DFT results

| compound | space group | system | theory | remark | result | measured |
|---|---|---|---|---|---|---|
| HfZrTiTe6 | P3m1, trigonal | - | PBE+D3(BJ) | - | computed bandgap 0.00 eV | - |
| Sr2FeCuO6 | Fm-3m, cubic | +2.4% axial strain in the [111] direction | PBE | - | magnetic moment per atom 0.34 μ_B/atom | - |
| Y2PtZn | P4/mmm, tetragonal | +1% isotropic strain within the (001) plane | r2SCAN | - | lowest optical phonon frequency at Γ (imaginary shown as negative) 82.75 1/cm | - |
| CoPdNi2 | C2/m | - | PBE | - | a 8.478 Å; cell length b 2.601 Å; unit cell dimension c 4.480 Å; ρ 9.668 g/cm^3; average nearest-neighbour interatomic distance 2.514 Å; lattice parameter β (conventional cell) 100.5 degrees | - |
| ZrNbMoN3 | P21/m, monoclinic | -1% axial strain in the [001] direction | PBEsol | - | longest N–neighbour distance in the first coordination sphere 2.247 Å; avg. transverse strain εT 0.255 % | - |
| ordered W0.5Mo0.5O3 | P21/m, monoclinic | - | PBEsol | - | modulus of rigidity (Hill average) 88.94 GPa; modulus of elasticity (Hill average) 224.0 GPa | - |
| LaAlO3 | P3m1, trigonal | - | PBE+D3(BJ) | - | E_f -2.84 eV per atom | LaAlO3 (perovskite, R-3c): formation enthalpy = -1801.6 kJ/mol (298 K) |
| ordered SnHf0.5Zr0.5O3 | P4/mmm, tetragonal | - | PBEsol | doubtful | direction-averaged hole mass mh (harmonic mean) 0.374 m_0 | - |
| HfZrC2 | P4/mmm | +1% uniaxial strain along [001] | r2SCAN | - | computed bandgap 0.00 eV | - |
| CaY2CrO6 | R-3, rhombohedral | -1% isotropic strain within the (0001) plane | PET-OMat-S (machine-learned potential) | - | strain energy 2.683 meV/atom; average in-plane stress (σxx + σyy)/2 (tensile > 0) -3.254 GPa | - |
| ordered In0.75Al0.25Sb | P3m1, trigonal | - | PBEsol | doubtful | modulus of rigidity (Hill average) 19.35 GPa; modulus of elasticity (Hill average) 50.23 GPa; elastic stiffness constant C11 70.81 GPa; elastic stiffness constant C12 34.56 GPa; elastic stiffness constant C13 20.25 GPa; elastic stiffness constant C33 81.54 GPa | - |
| WMoN2 | Imm2 | -1.6% biaxial strain in the (010) plane | PBEsol | - | volume per atom 9.7 Å³/atom | - |
| ThCr2Si2-type LaCo2P2 | I4/mmm | spins ferromagnetic | AM05 | - | D(E) averaged from about 0.4 eV below to about 0.4 eV above EF 0.793 states/eV per atom; near-EF spin polarization 12.95 %; largest on-site spin moment 0.325 μB | LaCo2P2 (I4/mmm): ordered moment = 0.46 μB (single crystal, for Co, 2 K, spontaneous magnetisation per Co) |
| In2GaAlS6 | Cm | - | PBE | - | electron effective mass 0.17 m_0 | - |
| Pb2SnTiO6 | Fm-3m, cubic | at 6 GPa | SevenNet-0+D3(BJ) (machine-learned potential) | - | volume per atom 12.6 Å³/atom | - |
| ordered MnSe0.5Te0.5 | P2/m, monoclinic | +1.5% axial strain in the [001] direction | PET-OMat-S (machine-learned potential) | - | strain energy 1.154 meV/atom; σ (uniaxial, tension positive) 1.063 GPa | - |
| AlNbC2 | R-3m, rhombohedral | - | PBE | - | bulk modulus 240 GPa | - |
| SnZnSeTe | P4/mmm | - | LDA | - | D(E) averaged from about 0.2 eV below to about 0.2 eV above EF 0.294 states/eV per atom; Fermi-surface average of vF 7.355 10⁵ m/s; modulus of rigidity (Hill average) 28.37 GPa; modulus of elasticity (Hill average) 73.82 GPa; elastic stiffness constant C11 110.6 GPa; elastic stiffness constant C12 58.76 GPa | - |
| SnO2 | P42/nmc, tetragonal | - | PBE | - | ρ 7.007 g/cm^3; a 3.598 Å; unit cell dimension c 5.519 Å | SnO2 (phase not stated): density = 6950 kg/m³ (tetragonal) |
| GaAl2PAs2 | P3m1, trigonal | +1% isotropic strain within the (0001) plane | GW (G0W0@PBE) | - | computed minimum direct band gap 2.140 eV | - |
| Zn4C3 | R-3m, rhombohedral | - | PET-OMAD-S (machine-learned potential) | - | E_f 1.16 eV per atom | - |
| B19 WIr | - | - | PBEsol | - | E_f -0.32 eV per atom | - |
| Hg3Mg3SeTe5 | P3m1, trigonal | - | HSE06 | - | computed minimum direct band gap 0.959 eV | - |
| TaTi2PdSi4 | Pmmm, orthorhombic | at 5 GPa | PBEsol | - | volume per atom 14.0 Å³/atom | - |